Calculated properties

1. monoclinic Rb4SSe4Te in #8: DFT-PBEsol cell volume per atom 33.0 Å³ per atom
2. monoclinic FNS3 in #7: rev-vdW-DF2 (remark: doubtful) hole effective mass (harmonic mean over directions) 1.716 m_e
3. RhCu3Al4 in P4/mmm: rMS-RPBEl average DOS within approximately ±0.2 eV of the Fermi level 0.332 states/eV per atom
4. rhombohedral HgNdOP in #166: MACE-MPA-0 (machine-learned potential) single-crystal elastic constant C44 18.99 GPa, Poisson's ratio (Voigt–Reuss–Hill average) 0.357, polycrystalline P-wave velocity 3.742 km s⁻¹, isotropic aggregate V_S 1.767 km s⁻¹, elastic Debye temperature θ_D 216.7 K
5. monoclinic AlAs3BGa in #8: DFT-PBEsol (remark: doubtful) static relative permittivity 13.3
6. rhombohedral Al4As4B3P3 in #160, uniaxial [0001] strain of +1.5%: DFT-HSE06 computed lowest direct bandgap 1.342 eV
7. monoclinic Co2Mn2TiZr in #7: MACE-MPA-0 (machine-learned potential) cell volume per atom 13.4 Å³ per atom
8. trigonal C8Si5Ti3 in #156, biaxial ε_∥ = -2%, (11-20) plane: DFT-PBEsol elastic strain energy 12.06 meV/atom, average in-plane normal stress (+ tensile, − compressive) -8.137 GPa
9. triclinic GeO12Si3Zn4 in #2, pressure: 10 GPa: DSH computed lowest direct bandgap 7.012 eV
10. triclinic HfNb2Se2Te6Ti in #1: rVV10 cell volume per atom 27.5 Å³ per atom
11. rhombohedral BeHg2Se5Zn2 in #160: DFT-r2SCAN electron effective mass m* 0.07 m_e
12. Pb2Zn2S3Te in Amm2, on the lattice of Pb2Cd2S3Te: HSE12 computed lowest direct bandgap 2.212 eV
13. tetragonal Ca2Ga3Hg4Mg in #115, in the Ca2MgAu4Ga3 lattice: rMS-RPBEl computed bandgap 0.00 eV
14. rhombohedral Ag2Br6Ir in #148, in the Ag2IrCl6 lattice: HSE06+D3(BJ) computed bandgap 0.00 eV
15. NiCo2 in Fd-3m: MACE-MPA-0 (machine-learned potential) polycrystalline P-wave velocity 6.154 km s⁻¹, isotropic aggregate V_S 3.111 km s⁻¹, elastic Debye temperature θ_D 459.4 K
16. orthorhombic AsIrTe in #29: DFT-PBEsol hole effective mass (harmonic mean over directions) 0.333 m_e, Hill shear modulus 96.65 GPa, modulus of elasticity (Hill average) 240.7 GPa, median optical transition energy E_med 3.343 eV, Poisson's ratio (Voigt–Reuss–Hill average) 0.245
17. monoclinic AgAuS4 in #13, biaxial ε_∥ = +1%, (001) plane: PET-OMat-S (machine-learned potential) elastic strain energy 0.702 meV/atom, average in-plane normal stress (+ tensile, − compressive) 0.519 GPa
18. tetragonal AgCuPS4 in #82, biaxial ε_∥ = +0.75%, (001) plane: DFT-r2SCAN ε_⊥ (normal to the (001) plane) -1.144 %
19. MgRu4Ga3 in R-3m: optB88-vdW computed bandgap 0.00 eV
20. hexagonal Ni5Sn in #189: PBEsol+SOC computed bandgap 0.00 eV
21. Sc2NiGa in P4/mmm: MACE-MPA-0 (machine-learned potential) Hill shear modulus 41.97 GPa, modulus of elasticity (Hill average) 108.0 GPa, single-crystal elastic constant C11 130.8 GPa, single-crystal elastic constant C12 64.07 GPa, single-crystal elastic constant C13 64.19 GPa, single-crystal elastic constant C33 113.2 GPa
22. rhombohedral GaInO4Zn in #160, biaxial ε_∥ = -1.5%, (11-20) plane: PET-OMat-S (machine-learned potential) elastic strain energy 3.854 meV/atom, average in-plane normal stress (+ tensile, − compressive) -3.335 GPa
23. FeCoPtNi in Pmmm: DFT-r2SCAN magnetic moment 1.48 Bohr magnetons per atom; vs experiment: FeCoPtNi (alloy, Fm-3m): saturation moment per atom = 1.452 μB (50 K, isothermal magnetization)
24. orthorhombic PbSb2Sr2 in #36: HSEsol computed lowest direct bandgap 0.893 eV
25. orthorhombic Mo4Pt4Ru4TaW3 in #71: DFT-PBEsol cell volume per atom 14.8 Å³ per atom
26. monoclinic Pd2Si4TiZr in #6, biaxial ε_∥ = -1.5%, (001) plane: DFT-r2SCAN cell parameter a 4.774 Å, lattice parameter b 3.651 Å, lattice constant c 7.163 Å, density 6.175 g/cm^3, average nearest-neighbor distance 2.451 Å, minimum distance from Ti to its nearest neighbors 2.483 Å
27. tetragonal Ag3CoTi4 in #123: DFT-HSE06 magnetic moment 0.57 Bohr magnetons per atom
28. monoclinic AsFS in #4: rVV10 electron effective mass m* 0.64 m_e
29. hexagonal O3PbRu in #194: PBEsol+DMFT maximum long-time d-shell magnetic moment in the paramagnetic phase 1.303 Bohr magnetons, largest instantaneous d-shell moment m_inst 2.021 Bohr magnetons, ratio of the quasiparticle effective mass to the band mass 2.008
30. ZrCuGe in P4/nmm: DFT-PBEsol cell volume per atom 16.0 Å³ per atom
31. rhombohedral ordered Sn0.1Ge0.3Si0.6 in #160: DFT (LDA) formation enthalpy 0.06 eV/atom
32. triclinic C4N5S3 in #2, uniaxial [010] strain of +2%: OFR2 average DOS within approximately ±0.4 eV of the Fermi level 0.186 states/eV per atom